Computed values

r²SCAN run on Ga2AlAs3 in P21, No. 4, Si incorporated on the As sublattice (next to 3 Al and 1 Ga), 1 in 12 finished: lattice parameter along the a axis = 3.983 Å, length of lattice vector b = 6.620 Å, length of lattice vector c = 10.56 Å, average bond length at the dopant site (4 nearest neighbors) = 2.414 Å, volume change per atom = 0.011 %
PBE+D3(BJ) run on AlCl3 in C2/m, No. 12, two-dimensional structure, 5 layers finished: electron affinity χ = 2.55 eV
GGA-PBEsol run on ordered Sr0.5Ca0.5Te (110) in P4/mmm, No. 123, 9.7 Å film finished: electron affinity χ = 2.83 eV
r²SCAN run on PdNi3Ge2Si2 in Pm, No. 6, neutral Si monovacancy (6-fold site), 32-atom cell finished: N(E) within ~0.4 eV of E_F = 0.293 states/eV per atom
HSE06@PBE run on cubic GaP (110), 5.8 Å film finished: ionization potential = 5.81 eV [lab value: ionisation energy = 6.01 eV ((110) face)]
rSCAN run on periclase (MgO), (001) surface, 8.4 Å film finished: ionization potential = 5.54 eV [lab value: MgO (Fm-3m): ionisation energy = 6.7 eV (MIES)]
r²SCAN run on MgGeCS in Pmm2, No. 25 finished: lattice parameter along the a axis = 3.345 Å, length of lattice vector b = 3.635 Å, length of lattice vector c = 5.495 Å, crystallographic density D_x = 3.505 g/cm^3, mean nearest-neighbor separation = 2.103 Å, mean S–neighbor distance (4 nearest neighbors) = 2.428 Å
GGA-PBEsol run on Ga2AlInAs2BiSb in Pm, No. 6 finished: atomic volume = 27.7 Å³/atom
HSE06@PBE run on In5GaP6 in Pm, No. 6 finished: computed band gap E_g = 1.52 eV
MACE-MPA-0+D3(BJ) (machine-learned potential) run on As2Se3 in C2/m, No. 12, two-dimensional structure, 1 layer finished: energy of cleavage = 0.36 J m-2
WC run on Ti2Ag in I4/mmm, (001) surface, 6.0 Å film (remark: doubtful: it includes the strain energy of another functional's geometry) finished: surface formation energy = 3.10 J m-2
GGA-PBE run on CdZnSSe in P3m1, No. 156 finished: heat of formation = -0.63 eV atom⁻¹